First-principles data

At the HSE06 hybrid DFT level, a sheet of TaOBrI shows an electron affinity χ of 3.89 eV. At the GGA-PBEsol level, W3Hf3Si2C4 [P3m1] shows a density of states N(E) averaged over approximately EF ± 0.4 eV of 0.445 states/eV per atom. At the MACE-MPA-0 (machine-learned potential) level, L12 FePd3 shows an atomic volume of 14.8 A^3/atom. According to GGA-PBEsol, hexagonal-diamond Ge [P63/mmc] has a lowest zone-center optical phonon frequency (negative if imaginary) of 50.13 1/cm. According to GGA-PBEsol, intermetallic Ru9Rh [P-6m2] (-3% isotropic strain within the (0001) plane) has an atomic volume of 12.8 A^3/atom. At the HSE06@PBE level, In3Ga3S2Se4 [Cm] (-3% uniaxial strain along [100], other dimensions held) shows a theoretical band gap Eg of 1.28 eV. Measurements on Mg0.25Zn0.75O (alloy, wurtzite, P63mc) find a band gap of 3.8 eV (film, 300 K, optical absorption). At the B3LYP level, MgZn3O4 [C2/m] shows a theoretical band gap Eg of 4.01 eV. At the r2SCAN meta-GGA level, Ga3N2As [P3m1] (+1% biaxial strain in the (0001) plane) shows an atomic volume of 15.0 A^3/atom. Measurements on FeSi (P213) find a smallest direct gap of 0.07 eV (cubic FeSi (B20), single crystal, 7 K, spectroscopic ellipsometry). At the GGA-PBE level, epsilon-iron monosilicide [P213] shows a theoretical direct band gap of 0.173 eV. At the DFT-LDA level, InBSF4 [F-43m] shows a theoretical band gap Eg of 0.00 eV. At the r2SCAN meta-GGA level, barium hafnium titanium oxide (Ba3HfTi2O9) [Pmm2] (-1.2% isotropic strain within the (100) plane) (remark: doubtful) shows a hole effective mass mh* harmonically averaged over directions of 1.308 m_e. At the MACE-MPA-0 (machine-learned potential) level, La2K2Si3O10 [I4/mmm] (remark: without LO-TO splitting) shows an ω_max(Γ) of 991 1/cm.